HSE06 hybrid DFT gives Y₂O₂Te (yttrium oxytelluride) (I4/mmm, no. 139) (+1.6% uniaxial strain along [100]) a lattice constant c of 12.39 Å, a density of 5.831 g/cm³, a mean distance to the nearest neighbour of 2.471 Å, a shortest distance from O to its first shell of neighbours of 2.226 Å, a longest distance from O to its first shell of neighbours of 2.249 Å and a mean transverse strain of -0.329 %.
r2SCAN meta-GGA predicts that CaCu₂SiO₄ (I4̄2m, no. 121) (remark: doubtful: two programs disagree under PBEsol) has a lattice constant c of 7.300 Å.
r2SCAN meta-GGA predicts that KClF₆ (R3̄, no. 148) (+0.75% uniaxial strain along [11-20]) has a lattice constant c of 7.100 Å, a density of 2.773 g/cm³, a mean distance to the nearest neighbour of 1.930 Å, a shortest distance from F to its first shell of neighbours of 1.795 Å, a longest distance from F to its first shell of neighbours of 1.796 Å and a mean transverse strain of -0.161 %.
r2SCAN meta-GGA predicts that AlB2-type magnesium diboride (-1.5% uniaxial strain along [11-20]) has a lattice constant c of 3.522 Å, a density of 2.693 g/cm³, a mean distance to the nearest neighbour of 1.999 Å, a shortest distance from Mg to its first shell of neighbours of 2.481 Å, a longest distance from Mg to its first shell of neighbours of 2.505 Å and a mean transverse strain of 0.174 %. In experiments on unstrained MgB2 (AlB2 type, P6/mmm), a = 3.083, c = 3.521 Å. In experiments on unstrained MgB2 (hexagonal, P6/mmm), the density is 2.57 g/cm³ (298 K).
r2SCAN meta-GGA predicts that KRb₃Pt₂H₄ (P4̄m2, no. 115) (-2.4% uniaxial strain along [100]) has a lattice constant c of 8.086 Å, a density of 4.433 g/cm³, a mean distance to the nearest neighbour of 2.118 Å, a shortest distance from H to its first shell of neighbours of 1.655 Å, a longest distance from H to its first shell of neighbours of 1.657 Å and a mean transverse strain of 0.788 %.
HSE06 hybrid DFT gives Zn₅Se₄Te (I4̄m2, no. 119) (+2% biaxial strain in the (100) plane) a lattice constant c of 29.46 Å, a density of 5.133 g/cm³, a mean distance to the nearest neighbour of 2.509 Å, a shortest distance from Te to its first shell of neighbours of 2.630 Å, a longest distance from Te to its first shell of neighbours of 2.646 Å and a strain normal to the (100) plane of -1.315 %.
r2SCAN meta-GGA predicts that FeCu2Ga4 (I4/mmm) (-3% biaxial strain in the (100) plane) has a lattice constant c of 11.60 Å, a density of 8.233 g/cm³, a mean distance to the nearest neighbour of 2.401 Å, a shortest distance from Ga to its first shell of neighbours of 2.358 Å, a longest distance from Ga to its first shell of neighbours of 2.836 Å and a strain normal to the (100) plane of 2.111 %.
r2SCAN meta-GGA predicts that BeLiVO₄ (I4̄, no. 82) (+2.25% biaxial strain in the (100) plane) has a lattice constant c of 7.802 Å, a density of 2.744 g/cm³, a mean distance to the nearest neighbour of 1.706 Å, a shortest distance from Li to its first shell of neighbours of 2.056 Å, a longest distance from Li to its first shell of neighbours of 2.070 Å and a strain normal to the (100) plane of -1.563 %.
HSE06 hybrid DFT gives Zn₈SeTe₇ (P3m1, no. 156) (-1% biaxial strain in the (10-10) plane) a lattice constant c of 27.98 Å, a density of 5.555 g/cm³, a mean distance to the nearest neighbour of 2.610 Å, a shortest distance from Zn to its first shell of neighbours of 2.464 Å, a longest distance from Zn to its first shell of neighbours of 2.654 Å and a strain normal to the (10-10) plane of 0.755 %.
r2SCAN meta-GGA predicts that Ga4AlAs3Sb2 (R3m) (-2.4% biaxial strain in the (10-10) plane) has a lattice constant c of 49.48 Å, a density of 5.280 g/cm³, a mean distance to the nearest neighbour of 2.468 Å, a shortest distance from Sb to its first shell of neighbours of 2.558 Å, a longest distance from Sb to its first shell of neighbours of 2.609 Å and a strain normal to the (10-10) plane of 1.562 %.
r2SCAN meta-GGA gives rhombohedral barium titanate (+1.5% uniaxial strain along [11-20]) a lattice constant c of 6.972 Å, a density of 5.917 g/cm³, a mean distance to the nearest neighbour of 2.070 Å, a shortest distance from Ti to its first shell of neighbours of 1.867 Å, a longest distance from Ti to its first shell of neighbours of 2.205 Å and a mean transverse strain of -0.357 %. Experiment gives unstrained BaTiO3 (P4mm) a density of 6 g/cm³ (300 K). Experiment gives unstrained BaTiO3 (R3m) a = 5.655, c = 6.955 Å (diffraction).
r2SCAN meta-GGA predicts that K₂LiScI₂Br₄ (I4/m, no. 87) (-0.75% biaxial strain in the (110) plane) has a lattice constant c of 11.81 Å, a density of 3.663 g/cm³, a mean distance to the nearest neighbour of 2.876 Å, a shortest distance from Li to its first shell of neighbours of 2.705 Å, a longest distance from Li to its first shell of neighbours of 2.990 Å and a strain normal to the (110) plane of 0.653 %.
HSE06 hybrid DFT gives CsScCdF₆ (P312, no. 149) (remark: doubtful: two programs disagree under PBEsol) a lattice constant c of 6.335 Å.
r2SCAN meta-GGA predicts that BaCdOPo (P63mc) (+2.25% biaxial strain in the (10-10) plane) has a lattice constant c of 13.80 Å, a density of 6.473 g/cm³, a mean distance to the nearest neighbour of 2.456 Å, a shortest distance from Ba to its first shell of neighbours of 2.636 Å, a longest distance from Ba to its first shell of neighbours of 2.682 Å and a strain normal to the (10-10) plane of -1.867 %.
DFT (PBEsol) gives SrCu₂ (P6/mmm, no. 191) (remark: doubtful) a lattice constant c of 4.140 Å.
r2SCAN meta-GGA predicts that YGaN₂ (P4̄m2, no. 115) (+0.5% uniaxial strain along [100]) has a lattice constant c of 4.838 Å, a density of 5.280 g/cm³, a mean distance to the nearest neighbour of 2.074 Å, a shortest distance from Ga to its first shell of neighbours of 2.022 Å, a longest distance from Ga to its first shell of neighbours of 2.027 Å and a mean transverse strain of -0.166 %.
r2SCAN meta-GGA predicts that RhPdO₂ delafossite (-3% uniaxial strain along [11-20]) has a lattice constant c of 18.21 Å, a density of 8.426 g/cm³, a mean distance to the nearest neighbour of 2.004 Å, a shortest distance from O to its first shell of neighbours of 1.999 Å, a longest distance from O to its first shell of neighbours of 2.029 Å and a mean transverse strain of 0.924 %. Measurements on unstrained RhPdO2 (R-3m) find c = 18.101 Å (single crystal, 295 K, single-crystal X-ray diffraction).
HSE06 hybrid DFT gives CrCdAlF6 (P312) (remark: doubtful: two programs disagree under PBEsol) a lattice constant c of 5.377 Å and a mean distance from the Al site to its 6 nearest neighbours of 2.644 Å.
r2SCAN meta-GGA gives SrNi₂Si₂N (I4/mmm, no. 139) (+2% uniaxial strain along [100]) a lattice constant c of 11.76 Å, a density of 5.226 g/cm³, a mean distance to the nearest neighbour of 2.073 Å, a shortest distance from N to its first shell of neighbours of 1.726 Å, a longest distance from N to its first shell of neighbours of 1.726 Å and a mean transverse strain of -0.556 %.
HSE06 hybrid DFT predicts that MgIn2GeN4 (I-42m) (-1% biaxial strain in the (100) plane) has a lattice constant c of 9.172 Å, a density of 5.932 g/cm³, a mean distance to the nearest neighbour of 1.967 Å, a shortest distance from Ge to its first shell of neighbours of 1.870 Å, a longest distance from Ge to its first shell of neighbours of 1.870 Å and a strain normal to the (100) plane of 1.100 %.
DFT (PBEsol) gives Ga (gallium) (P1̄, no. 2) a lattice constant c of 5.317 Å, a density of 6.468 g/cm³ and a mean distance to the nearest neighbour of 2.672 Å. As measured, Ga (face-centred orthorhombic, Cmce) has a density of 5.91 g/cm³ (293 K).
HSE06 hybrid DFT predicts that LiAlI4 (I-4) (-1% biaxial strain in the (100) plane) has a lattice constant c of 11.28 Å, a density of 3.477 g/cm³, a mean distance to the nearest neighbour of 2.590 Å, a shortest distance from I to its first shell of neighbours of 2.549 Å, a longest distance from I to its first shell of neighbours of 2.793 Å and a strain normal to the (100) plane of 1.158 %.
r2SCAN meta-GGA gives LaPdGe2Si (I4mm) (-1% biaxial strain in the (100) plane) a lattice constant c of 9.654 Å, a density of 7.162 g/cm³, a mean distance to the nearest neighbour of 2.596 Å, a shortest distance from Ge to its first shell of neighbours of 2.499 Å, a longest distance from Ge to its first shell of neighbours of 2.613 Å and a strain normal to the (100) plane of 1.226 %.
r2SCAN meta-GGA predicts that InAl4P2Sb3 (R3m) (at 4 GPa) (remark: doubtful: two programs disagree under PBEsol) has a lattice constant c of 50.90 Å.